First-principles data

- HfTi2N4 (Cmcm, #63), neutral V_N defect (next to 4 Ti), 42-atom cell, from the pure elements: DFT-PBEsol defect formation energy 1.79 eV
- Cu2TlAlS4 (I-4): OFR2 theoretical E_gap 0.16 eV
- SnClBr (Pnma), neutral H interstitial, 24-atom cell, from the pure elements: DFT (LDA) (remark: doubtful: it includes the strain energy of another functional's geometry) defect formation energy 1.64 eV
- 3R-niobium disulphide: DFT (LDA) theoretical E_gap 0.00 eV [measured: NbS2 (phase not stated): band gap 0 eV (a metal, no gap)]
- LiNbO3-type MgTiO3 (R3c), Ir substituting for Mg, 1 in 8: r2SCAN+rVV10 total spin magnetic moment of the cell 1 μ_B, maximum atom-resolved spin moment 0.112 μ_B
- Fe2ZnAl (P4/mmm, #123), neutral V_Zn defect, 32-atom cell, from the pure elements: DFT-r2SCAN defect formation energy 1.45 eV
- GdLuTi4Ir4 (Cmmm, #65): DFT-PBEsol theoretical E_gap 0.00 eV
- ScRhNiZn (F-43m, #216), Co_Ni defect, 1 in 8: PET-OMat-S (machine-learned potential) substitution energy 0.44 eV
- WC-type niobium mononitride, Ru_Nb defect, 1 in 18: DFT-PBEsol substitution energy 3.72 eV
- Zr5Pb3O (P63/mcm, #193), N_O defect, 1 in 4: SevenNet-l3i5 (machine-learned potential) substitution energy 1.51 eV
- La4YGa5 (1 0 1) surface (P4/mmm, #123), 7.2 Å film: DFT (LDA) theoretical E_gap 0.00 eV
- chalcopyrite copper indium telluride, Co_Cu defect, 1 in 8: DFT-r2SCAN (remark: doubtful: the k-mesh, or the interpolation on it, may be too coarse) lattice parameter a 6.278 Å, c-axis lattice parameter 12.39 Å
- scandium monogermanide, (001) film, about 10 Å thick, with Y for the outermost Sc: DFT-PBEsol average nearest-neighbour interatomic distance 2.698 Å, z_max − z_min of the atomic positions 8.037 Å, substituent–host NN distance in the slab 2.795 Å
- WV3Se8, neutral Vac_V defect (site 3 of 3) in a sheet, 36-atom cell, from the pure elements: DFT-PBEsol defect formation energy 4.59 eV
- Ba2SnTe3 (C2/c, #15): DFT-r2SCAN ΔE_f -1.46 eV atom⁻¹
- Zr6IrCu5 (0 1 0) surface (Cmmm, #65), 6.8 Å film: DFT-PBEsol E_vac − E_F 3.77 eV
- ordered GeS0.5Te0.5 (11-20) surface (R3m, #160), 6.0 Å film: DFT-PBEsol surface energy σ 0.42 J/m²
- Nb2Co3Zn2 (0001) surface (R-3m, #166), 6.3 Å film: DFT-PBEsol E_vac − E_F 4.62 eV
- WMoCrC3 (P3m1), neutral Mo vacancy, 24-atom cell, from the pure elements: DFT-HSE06 (remark: doubtful: it includes the strain energy of another functional's geometry) defect formation energy 6.51 eV
- Cs2PbSbH (0 1 0) surface (P21/m, #11), 11.6 Å film: DFT-r2SCAN electron affinity (EA) 2.62 eV
- YScN2 (P-3m1, #164), neutral V_N defect (next to 3 Sc and 3 Y), 48-atom cell, from the pure elements: DFT-HSE06 (remark: doubtful: it includes the strain energy of another functional's geometry) defect formation energy 3.59 eV
- TaFe4In (F-43m, #216): PBEsol+DMFT largest local d moment surviving at long times in the paramagnet 1.165 μ_B, maximum short-time (τ = 0) d-shell moment 2.089 μ_B
- rock-salt ScSe (Fm-3m), (110) surface, 21.0 Å film: DFT-HSE06 (remark: doubtful: it includes the strain energy of another functional's geometry) surface energy σ 0.80 J/m²
- Sr2SiF8 (C2/m, #12): DFT-r2SCAN volume per atom 14.1 A^3/atom
- Sc6IrTe2 (P31m, #157), P_Te defect, 1 in 12: r2SCAN+SOC (remark: doubtful: it includes the strain energy of another functional's geometry) substitution energy -0.60 eV
- Hf2PtSe4Te2, neutral V_Te defect (next to 3 Hf) in a sheet, 27-atom cell: WC theoretical largest spacing between adjacent energy levels near the Fermi level 0.452 eV, theoretical HOMO-LUMO gap 0.452 eV
- ordered MgSn0.5Si0.5N2 (P2221, #17), neutral V_N defect (next to 1 Si), 32-atom cell, from the pure elements: r2SCAN+D3(BJ) (remark: doubtful: it includes the strain energy of another functional's geometry) defect formation energy 3.57 eV
- ordered Cs0.2K0.8H (1 0 0) surface (C2/m, #12), 11.7 Å film: r2SCAN+SOC surface energy σ 0.32 J/m²
- wolframite-type ScTaO4 (P2/c), Ni substituting for Sc, 1 in 8: LDA+U total spin magnetic moment of the cell 3 μ_B, maximum atom-resolved spin moment 2.033 μ_B
- SrAg2GeS4 (I222), (001) surface, 11.4 Å film: DFT-r2SCAN theoretical E_gap 1.48 eV [measured: bulk SrAg2GeS4 (tetragonal Ag2BaGeS4 type, I-42m): band gap 1.73 eV (powder, diffuse reflectance)]
- Sn2As2Te5 (P-3m1, #164), P_As defect, 12.5% P: SCAN0 (remark: doubtful) theoretical largest spacing between adjacent energy levels near the Fermi level 0.753 eV, theoretical HOMO-LUMO gap 0.753 eV
- B1 plutonium monoselenide: DFT-r2SCAN (remark: doubtful) bulk elastic modulus 60 GPa [measured: bulk modulus 98 GPa (high-pressure experiment)]